First-principles data

When the (110) surface of MgGa2GeN4 [I-42m] is calculated with r2SCAN, the surface energy γ is 2.0 J/m². We ran r2SCAN on orthorhombic Mg-Co-Al compound MgCoAl4 [Pmma] and found that its magnetization M is 0.0 μB/atom. We ran r²SCAN+rVV10 on monoclinic Hf(TeO3)2 [P2_1/c] and found that its bulk modulus is 71 GPa. We ran Boltzmann equation in PET-OMat, on a structure that the potential relaxed and DFT didn't on CuHg3O4 [P-4] (temperature: 300) and found that its average lattice thermal conductivity at 300 K from the Boltzmann transport equation with a machine-learned potential is 0.84 W/(m K), its highest principal lattice thermal conductivity at 300 K from the Peierls–Boltzmann equation with a machine-learned force field is 0.96 W/(m K), its lowest principal lattice thermal conductivity (LTC) at 300 K from a phonon BTE calculation with a machine learning potential (MLP) is 0.60 W/(m K), its ratio of maximum to minimum directional lattice thermal conductivity at 300 K from the Boltzmann transport equation with a machine learning interatomic potential is 1.62, its directionally averaged lattice thermal conductivity κL of the isotopically pure crystal at 300 K from the phonon BTE with an ML potential is 0.84 W/(m K) and its average fractional linewidth Γ/ω at T = 300 K from the phonon BTE with an ML potential is 5.50 %. We ran r²SCAN+rVV10 on monoclinic ZrO2 [P21/c] and found that its atomic volume is 12 A^3/atom. Experimentally, ZrO2 (P21/c) has a volume of 11.73 Å³/atom (298 K, diffraction). When the orthorhombic holmium nickel silicide Ho2Ni3Si5 (021) surface [Ibam] (spin-unpolarized) is calculated with r2SCAN, the surface energy γ is 1.6 J/m². When triclinic aluminum germanide AlGe [P-1] is calculated with r2SCAN, the E_form is 0.1 eV/atom. When Li3MnAl3O8 [R-3m] is calculated with r²SCAN+U, the E_form is -2.8 eV/atom. We ran r²SCAN+rVV10 on the (100) surface plane of monoclinic (B3P4H16)(BF4) [P2_1/m] and found that its ionisation energy is 7.0 eV. We ran r2SCAN on orthorhombic Ti-Pd-Hg compound TiPd5Hg2 [Immm] and found that its bulk modulus is 158 GPa. When LiMoOsIr [F-43m] is calculated with r²SCAN+rVV10, the theoretical energy gap is 0.0 eV. When rhombohedral sodium indium telluride NaInTe2 [R-3m] is calculated with HSE06, the magnetization M is 0.0 μB/atom. We ran r2SCAN on orthorhombic aluminum boride Al7B12 [Immm] (spin-unpolarized) and found that its atomic volume is 9 A^3/atom. We ran HSE06 on monoclinic SrCaTa2O4N2 [P2_1] and found that its theoretical energy gap is 2.9 eV. Experiment gives SrCaTa2O4N2 (alloy, I4/mcm) a band gap of 2.35 eV (diffuse reflectance). We ran r²SCAN+rVV10 on hexagonal YTe (yttrium monotelluride) [P6_3/mmc] and found that its elastic shear modulus is 34 GPa and its Young's modulus (Y) is 86 GPa. We ran r2SCAN on Y3Re7In2 [R-3m] and found that its magnetization M is 0.0 μB/atom.